Computed values

## In₃Ag₂ [P3̄m1, No. 164]
GGA-PBE results
density ρ: 7.756 g/cm3
nearest-neighbor distance averaged over all atoms: 2.919 Å
length of lattice vector a: 4.797 Å
c-axis length: 6.019 Å
first-shell ⟨d⟩ at the In site: 3.154 Å

## Al₂InAs₃ [P3m1, No. 156]
PBEsol+D3 results
effective mass of electrons: 0.07 m0

## Ni₃Ta₃B [Fd3̄m, No. 227]
GGA-PBE results
formation enthalpy: -0.31 eV atom⁻¹

## Ni₃PtRu₃Ge₄ [P3m1, No. 156], -2.25% (0001) biaxial strain
MACE-MPA-0 (machine-learned potential) results
cell volume per atom: 14.0 Å³ per atom

## osbornite (TiN)
SCAN results
electronic DOS in a window of about ±0.2 eV centered on the Fermi energy: 0.404 states/eV per atom
mean carrier speed at the Fermi energy: 7.396 10⁵ m/s

## SnSi2O6 [C222], on the lattice of GeSi2O6
r²SCAN+rVV10 results
theoretical lowest direct bandgap: 3.979 eV

## Ga₂YLaO₆ [R32, No. 155], [0001] axis strained uniaxially by -1%
GGA-PBEsol results
theoretical energy gap: 3.86 eV

## Bi₅AsSe₃Te₃ [P3m1, No. 156], +2% (0001) biaxial strain
SevenNet-0+D3(BJ) (machine-learned potential) results
E_strain: 3.769 meV atom⁻¹
average in-plane stress (σxx + σyy)/2 (tensile > 0): 1.004 GPa

## Al₃Cu₃Ru₄ [C2/m, No. 12], +1.5% (001) biaxial strain
r2SCAN meta-GGA results
length of lattice vector a: 15.13 Å
b-axis lattice constant: 3.018 Å
c-axis length: 5.851 Å
density ρ: 8.585 g/cm3
nearest-neighbor distance averaged over all atoms: 2.520 Å
minimum first-shell distance around Al: 2.528 Å

## TaGeSi [I4mm, No. 107]
GGA-PBEsol results
electronic DOS in a window of about ±0.2 eV centered on the Fermi energy: 0.284 states/eV per atom
mean carrier speed at the Fermi energy: 7.624 10⁵ m/s

## ZrHfPb₂O₆ [P4/mmm, No. 123]
DFT-LDA results
remark: doubtful: it includes the strain energy of another functional's geometry
formation enthalpy: -2.83 eV atom⁻¹

## Ta2Ru3Co3 [Pmmm]
PBE+rVV10L results
formation enthalpy: -0.20 eV atom⁻¹

## NbTaO₅ [Pmc2₁, No. 26], [100] axis strained uniaxially by -4.5%
GGA-PBEsol results
effective mass of electrons: 0.62 m0

## Sn3C2Ge [P3m1]
DFT-LDA results
electronic DOS in a window of about ±0.4 eV centered on the Fermi energy: 0.207 states/eV per atom

## Ni₂CoRuSi₈ [Cmmm, No. 65], under biaxial strain of +2.25% in the (001) plane, other dimensions fixed
GGA-PBE results
nearest-neighbor distance averaged over all atoms: 2.380 Å
minimum first-shell distance around Si: 2.370 Å
largest Si–ligand distance in the first coordination shell: 3.022 Å

## Zn₃Hg₂CdS₆ [Cm, No. 8]
GGA-PBEsol results
reciprocal of the direction-averaged inverse hole effective mass: 0.273 m0

## WCs₄TeO₆ [P3, No. 143], [11̄00], [112̄0] shear strain component = +4.5%
GGA-PBE results
theoretical lowest direct bandgap: 2.266 eV

## InGaAlP3 [P3m1], -3% biaxial strain in the (0001) plane
GW (G₀W₀@PBEsol) results
theoretical lowest direct bandgap: 1.797 eV

## HfSi₅N₈ [I4̄, No. 82]
GGA-PBE results
remark: doubtful: it includes the strain energy of another functional's geometry
formation enthalpy: -1.04 eV atom⁻¹

## Sn₂SiC [P6̄m2, No. 187]
DFT-LDA results
formation enthalpy: 1.97 eV atom⁻¹

## W₂S₃Se, isolated sheet
HSE06@PBE results
theoretical energy gap: 2.45 eV

## Ge₃C [P3m1, No. 156]
rSCAN results
electronic DOS in a window of about ±0.2 eV centered on the Fermi energy: 0.085 states/eV per atom

## La2ScTa [Pmm2], on the lattice of La2ScV
PBE+rVV10L results
electronic DOS in a window of about ±0.2 eV centered on the Fermi energy: 1.447 states/eV per atom
mean carrier speed at the Fermi energy: 2.308 10⁵ m/s

## ZrHfAl₄C₅ [R3m, No. 160], -0.75% (0001) biaxial strain
GGA-PBEsol results
cell volume per atom: 11.7 Å³ per atom

## Ti₃CN₂ [Immm, No. 71], under biaxial strain of +2.4% in the (010) plane, other dimensions fixed
r2SCAN meta-GGA results
nearest-neighbor distance averaged over all atoms: 2.131 Å
minimum first-shell distance around C: 2.131 Å
largest C–ligand distance in the first coordination shell: 2.160 Å

## Mo₂Nb₂Ge₃Si₅ [Amm2, No. 38]
GGA-PBE results
theoretical energy gap: 0.00 eV

## Sr₃NBi [Pm3̄m, No. 221]
CHGNet 0.3.0 (machine-learned potential) results
incompressibility: 32 GPa

## GaIn₇TeSe₇ [P3m1, No. 156], [112̄0], [11̄00] shear strain component = +1.5%
rev-vdW-DF2 results
nearest-neighbor distance averaged over all atoms: 2.664 Å
minimum first-shell distance around In: 2.631 Å
largest In–ligand distance in the first coordination shell: 2.811 Å

## SnNbBa₂O₆ [P4/mmm, No. 123], at the lattice parameters of Pb₂NbSnO₆
GGA-PBE results
nearest-neighbor distance averaged over all atoms: 2.210 Å
⟨d⟩ from the Ba site to its 12 NNs: 2.924 Å

## BiNa₂SbO₆ [R3, No. 146], -1% (0001) biaxial strain
SCAN results
remark: doubtful: the cell isn't fully relaxed
effective mass of electrons: 0.45 m0

## Pb₃Si₅C₄Ge₄ [P3m1, No. 156], external pressure of 5 GPa
GGA-PBEsol results
cell volume per atom: 17.6 Å³ per atom

## BaSi₂ [P6/mmm, No. 191], [11̄00] axis strained uniaxially by -0.5%
MACE-MPA-0 (machine-learned potential) results
cell volume per atom: 25.6 Å³ per atom
experimental value: unstrained BaSi2 (P6/mmm): volume = 26.87 Å³/atom (diffraction)